DFT results

Within PET-OMat-S (machine-learned potential), the (001) surface of C11b NbSi2 [I4/mmm] (4.1 Å film) is found to have a γ_surf of 1.80 J/m^2.
Within PBEsol, tetragonal chromium iron cobalt boride Cr4FeCoB4 [No. 83] (remark: doubtful: it includes the strain energy of another functional's geometry) is found to have a formation energy from the elements of -0.46 eV per atom.
A neutral B vacancy (site 2 of 4) in monoclinic tungsten chromium boride WCrB8 [No. 12] (30 atoms per supercell, pure elements as reference) was studied in PBEsol, where its E_f equals 2.93 eV.
The (010) surface of YScO3 [P21/m] (5.6 Å film) was studied in PBEsol, where its conduction band minimum below the vacuum level equals 1.45 eV.
A neutral F interstitial defect in hexagonal gallium scandium nitride Ga2ScN3 [No. 186] (48 atoms per supercell, pure elements as reference) was studied in r2SCAN+D3(BJ)-ATM, where its E_f equals -1.19 eV.
A sheet of alpha-GeSe [Pnma] (4 layers) was studied in r2SCAN+rVV10, where its computed Eg equals 1.02 eV. In experiments on GeSe (Pnma), the band gap is 1.26 eV (nanostructure, 4 layers, diffuse reflectance).
Within RPBE, the (010) surface of monoclinic lead sulfite [No. 11] (5.3 Å thick layer) is found to have a computed minimum direct energy gap of 3.527 eV.
The (001) surface of PtNi2 [Immm] (15.5 Å film) was studied in PBEsol, where its γ_surf equals 2.35 J/m^2.
Within PBE, Sn substituting for Ge in tetragonal WGeSi [No. 107] (site fraction 1/9) is found to have an a of 3.302 Å, a c of 8.152 Å, an average nearest-neighbor distance at the 10-coordinate dopant site of 2.758 Å and a relative change in volume per atom of 1.768 %.
Within LDA, the (010) surface of monoclinic ordered Ga0.75Al0.25N [No. 8] (6.3 Å thick layer) is found to have a γ_surf of 2.20 J/m^2.
A sheet of Sb2Se2Te [R3m] (2 layers) was studied in LDA (remark: doubtful), where its conduction band minimum below the vacuum level equals 5.45 eV.
Te substituting for Sb (next to 2 Al and 2 In) in orthorhombic indium gallium aluminum antimonide In2GaAlSb4 [No. 25] (site fraction 1/16) was studied in PBEsol, where its a equals 4.481 Å, its lattice constant b equals 8.997 Å, its c equals 6.362 Å, its average nearest-neighbor distance at the 4-coordinate dopant site equals 2.850 Å and its relative change in volume per atom equals 1.369 %.